Computed values

In experiments on Fe (Fm-3m), the Young's modulus is 120 GPa (austenite (fcc), 1185 K, dynamic technique), the C11 is 154 GPa (γ (fcc), single crystal, 1428 K, adiabatic, approximate), the C12 is 122 GPa (γ (fcc), single crystal, 1428 K, adiabatic, approximate) and the C44 is 77 GPa (γ (fcc), single crystal, 1428 K, adiabatic, approximate). In experiments on Fe (Im-3m), the shear modulus is 81.4 GPa (293 K). We ran GGA-PBE on fcc Fe [Fm-3m, #225] (remark: not the ground state; doubtful) and found that its DOS near E_F (about ±0.2 eV) is 1.558 states/eV per atom, its polycrystalline shear modulus in the Voigt-Reuss-Hill approximation is 141.1 GPa, its polycrystalline Young's modulus (Hill) is 337.4 GPa, its elastic stiffness coefficient c11 is 311.0 GPa, its elastic stiffness coefficient c12 is 121.8 GPa and its elastic stiffness coefficient c44 is 184.4 GPa.

We ran Stillinger-Weber (force field) on Zn3S2Se [I-4m2, #119] (-1.5% equibiaxial strain in (001)) and found that its energy difference ΔE with respect to the unstrained lattice is 2.986 meV/atom and its average in-plane stress (tensile positive) is -1.558 GPa.

When ZrSiC2 [P3m1] (-0.8% biaxial strain in the (0001) plane) is calculated with GGA-PBEsol, the directionally averaged hole effective mass (harmonic mean) is 0.974 m0, the energy difference ΔE with respect to the unstrained lattice is 1.790 meV/atom and the average in-plane stress (tensile positive) is -2.749 GPa.

We ran GGA-PBE on HfTa2NbN4 [Cmmm] (at 3 GPa) and found that its a-axis lattice constant is 6.264 angstrom, its unit-cell parameter b is 8.859 angstrom, its cell parameter along the c axis is 3.140 angstrom, its density is 13.14 g/cc, its average nearest-neighbor distance ⟨d_NN⟩ is 2.208 angstrom and its smallest first-neighbour distance of niobium is 2.228 angstrom.

In experiments on AlLaO3 (perovskite, R-3c), the band gap is 5.6 eV. When AlLaO3 [P3m1, #156] is calculated with GW (G0W0 from PBE), the calculated lowest direct band-gap energy E_dir is 4.064 eV.

We ran PET-OMat-S (machine-learned potential) on LaYRh6Sn4 [P6/mmm] and found that its polycrystalline shear modulus in the Voigt-Reuss-Hill approximation is 61.96 GPa, its polycrystalline Young's modulus (Hill) is 159.4 GPa, its elastic stiffness coefficient c11 is 186.7 GPa, its elastic stiffness coefficient c12 is 65.59 GPa, its elastic stiffness coefficient c13 is 91.95 GPa and its elastic stiffness coefficient c33 is 276.3 GPa.

When MoS2 [Pa-3] (at 1.5 GPa) is calculated with r²SCAN, the total magnetic moment per atom is 0.66 Bohr magnetons per atom.

When ScGe2SbTe5 [P3m1, #156] is calculated with HSE06, the calculated E_gap is 0.64 eV.

When SnNbS4 [P2/m, #10] is calculated with optB88-vdW (remark: doubtful: it includes the strain energy of another functional's geometry), the ΔH_f is -0.76 eV atom⁻¹.

We ran HSEsol on cubic MnRb2F6 and found that its calculated E_gap is 5.57 eV.

In experiments on Al0.5Ga1.5O3 (alloy, monoclinic beta, C2/m), the band gap is 5.15 eV (film, XPS energy loss onset). We ran LDA on Ga3AlO6 [Cm, #8] (+1.5% equibiaxial strain in (001)) and found that its calculated E_gap is 2.49 eV.

We ran GGA-PBEsol on AuPtEu2 [Fm-3m, #225] and found that its mean atomic volume is 22.8 Å³ per atom.

When a nanosheet of MoTaSe4 is calculated with r²SCAN+rVV10, the DOS near E_F (about ±0.2 eV) is 0.518 states/eV per atom.

When CoFeMn2 [Pmm2, #25] (uniaxial [001] strain of +2%) is calculated with MACE-MPA-0 (machine-learned potential), the mean atomic volume is 10.7 Å³ per atom.

We ran GGA-PBEsol on TiPt2CoSi4 [Pm] and found that its DOS near E_F (about ±0.2 eV) is 0.397 states/eV per atom.

When Li2YBiS4 [C2/m] is calculated with revPBE, the ΔH_f is -1.31 eV atom⁻¹.

We ran WC on WS3 [Pm-3m, #221] and found that its ΔH_f is -0.05 eV atom⁻¹.

We ran MACE-MPA-0 (machine-learned potential) on Hf2Ta3N5 [Amm2, #38] (remark: without LO-TO splitting) and found that its highest optical phonon frequency at Γ is 482 1/cm.

Measurements on unstrained ZnO (wurtzite, P63mc) find a = 3.249, c = 5.207 Å (298 K, natural zincite). Measurements on unstrained ZnO (zincite, P63mc) find a density of 5.66 g/cm³ (293 K). When ZnO (-1.5% equibiaxial strain in (11-20)) is calculated with GGA-PBE, the a-axis lattice constant is 3.264 angstrom, the cell parameter along the c axis is 5.226 angstrom, the density is 5.520 g/cc, the average nearest-neighbor distance ⟨d_NN⟩ is 1.995 angstrom, the smallest first-neighbour distance of zinc is 1.995 angstrom and the maximum first-shell Zn–neighbour separation r_max is 2.002 angstrom.

We ran r²SCAN on MnVAs2Br2 [Pm] and found that its calculated E_gap is 0.00 eV.

When Al2AsSb [R3m, #160] (uniaxial [11-20] strain of +1%) is calculated with r²SCAN, the strain averaged over the two transverse directions is -0.239 %.

We ran LAK on NaHSO4 [P21/c] and found that its average electron effective mass is 0.53 m0.

When Mn2PCl [R3m, #160] is calculated with GGA-PBE, the max. atomic spin moment m_s is 3.787 μB.

When Ge5As3 [P4/mmm] (P4/mmm order with 42% unlike pairs) is calculated with WC (remark: doubtful: it includes the strain energy of another functional's geometry), the energy relative to the Pm-3m ordering is 31.78 meV/atom.